First-principles data

Cs1 F5 Mg1 Pd1 (space group #74) by r²SCAN => cell volume per atom 16.1 Å³/atom
O4 Rb1 Sc1 Ti1 (space group #148) by r2SCAN+rVV10 => cell volume per atom 17.2 Å³/atom
Ga2 S2 Te1 (space group #109) by HSEsol => cell volume per atom 25.2 Å³/atom
LiAlH4 (space group I41/a) by r²SCAN => cell volume per atom 8.9 Å³/atom [measured: LiAlH4 (P21/c): volume 11.47 Å³/atom (diffraction)]